First-principles data

trigonal Sc2Ge2Te5 [P-3m1] was studied in r2SCAN meta-GGA (remark: doubtful: it includes the strain energy of another functional's geometry), where its formation enthalpy equals -0.76 eV/atom. Within DFT (PBEsol), hexagonal FeTa3S6 [P6322] (-1% axial strain in the [0001] direction) is found to have a lattice parameter a of 5.672 Å, a unit-cell edge length c of 11.32 Å, a D_calc of 8.330 g/cm³, an average distance from each atom to its closest neighbor of 2.317 Å, a shortest Ta–X distance (X in the first shell) of 2.438 Å and a distance from Ta to its farthest first-shell neighbor of 2.474 Å. When unstrained FeTa3S6 (ordered 2s-NbS2 superstructure, P6322) is measured, a = 5.739, c = 12.289 Å (X-ray powder diffraction). trigonal ordered In0.25Al0.75P [P3m1] (+2% (11-20) biaxial strain) was studied in DFT (PBEsol), where its reciprocal of the direction-averaged inverse hole effective mass equals 0.332 m_e. Within DFT (PBEsol), tetragonal Cd2Ni3Co3N2 [P4mm] is found to have a D_calc of 9.233 g/cm³, an average distance from each atom to its closest neighbor of 2.046 Å, a lattice parameter a of 3.793 Å and a unit-cell edge length c of 7.573 Å. orthorhombic VMgNaO4 [Cmcm] was studied in PBE+U, where its volume equals 12.4 Å^3/atom. Within PBE+D4, Ga3NAs2 [P3m1] (+1% uniaxial strain along [0001], other dimensions held) is found to have a computed electronic band gap of 0.00 eV. beta-yttrium disilicate (+1.6% (100) biaxial strain) was studied in DFT (PBE), where its volume equals 13.6 Å^3/atom. In experiments on unstrained Y2Si2O7 (C2/m), the volume is 12.92 Å³/atom (280 K, diffraction). Within PBEsol+D3(BJ), Ge3Si3N8 [Pm] (-1% uniaxial strain along [001]) is found to have a conduction-band effective mass of 0.38 m_e. Cd2PI [R3m] (-0.5% biaxial strain in the (0001) plane) was studied in DFT-LDA (remark: without LO-TO splitting), where its top zone-centre optical mode equals 304 cm⁻¹. Within optB88-vdW, rhombohedral ordered Cd0.5Zn0.5S [R3m] (-2% (0001) biaxial strain) is found to have a volume of 22.6 Å^3/atom. Within PET-OMAD-S (machine-learned potential), orthorhombic Hg4SSe2Te [Amm2] is found to have a volume of 29.4 Å^3/atom. Within PBE+D3(BJ), rhombohedral ordered Sn0.5Ge0.5P [R3m] (remark: without LO-TO splitting) is found to have a top zone-centre optical mode of 410 cm⁻¹. YSc2AlN4 [Cccm] was studied in PET-OMAD-S+D3(BJ) (machine-learned potential), where its bulk elastic modulus equals 207 GPa. Within MACE-MPA-0 (machine-learned potential), tetragonal MnCdTe2 [I-42d] (remark: not the ground state) is found to have a volume of 34.9 Å^3/atom. LiNbO3-type lithium tantalate (+1% strain along the [11-20] axis, no transverse cell relaxation) was studied in DFT (PBEsol), where its average distance from each atom to its closest neighbor equals 1.949 Å, its shortest O–X distance (X in the first shell) equals 1.922 Å and its distance from O to its farthest first-shell neighbor equals 2.302 Å. tetragonal VZrC2 [P4/mmm] was studied in RPBE, where its volume equals 11.3 Å^3/atom.